## InGa4P3As2 (space group R3m), +1.5% uniaxial strain along [11-20], other dimensions held
r2SCAN+rVV10 results
computed bandgap energy: 1.08 eV

## c-boron arsenide, uniaxially strained by -0.8% along [110]
DFT-HSE06 results
computed bandgap energy: 1.77 eV
expt.: unstrained BAs (cubic (zinc blende), F-43m): band gap 1.82 eV (single crystal, 300 K, UV-visible absorption)

## SnPb2CGe2 (space group I-4m2), +3.6% shear strain between [001] and [110]
DFT-PBEsol results
computed bandgap energy: 0.00 eV

## TaTiN2 (space group No. 157)
HISS results
computed bandgap energy: 0.00 eV

## CoNi2Ga (space group No. 123), in the unit cell of PtNi2Ga
DFT-HSE06 results
computed bandgap energy: 0.00 eV

## MgZnTe2 (space group No. 160), (0001) plane strained biaxially by +1.5%
HLE17 results
computed bandgap energy: 1.89 eV

## Zn2PtO4 (space group No. 65)
DFT-HSE06 results
computed bandgap energy: 3.12 eV

## cadmium germanium nitride (CdGeN2) (space group No. 122)
DFT-HSE06 results
computed bandgap energy: 2.05 eV

## stannite Cu2ZnGeTe4, uniaxially strained by +1.5% along [100]
rSCAN results
computed bandgap energy: 0.00 eV

## WTaCu2 (space group No. 187)
DFT-HSE06 results
computed bandgap energy: 0.00 eV

## tantalum digermanide (TaGe2) (space group No. 70)
TM results
computed bandgap energy: 0.00 eV
expt.: TaGe2 (phase not stated): band gap 0 eV (metallic, no gap)

## indium(I) selenide (In2Se) (space group No. 164), in the unit cell of In2Te
DFT-HSE06 results
computed bandgap energy: 0.00 eV

## V2TiSiC4 (space group No. 156)
DFT-HSE06 results
computed bandgap energy: 0.00 eV

## Pt4S3Se5 (space group P3m1), +3% biaxial strain in the (0001) plane, other dimensions held
HSE06+D3(BJ) results
remark: doubtful: it relaxed to a cell whose proportions differ from the given one's by over 8%
computed bandgap energy: 0.00 eV

## Sb2S2Se (space group No. 166), biaxially strained by -2.25% in the (0001) plane, cell otherwise fixed
HSE06+D3 results
computed bandgap energy: 0.92 eV
expt.: Sb2S2Se (alloy, Pnma): band gap 1.42 eV (film, optical transmission)

## Ti3NbMoSi3 (space group No. 99)
DFT-PBEsol results
computed bandgap energy: 0.00 eV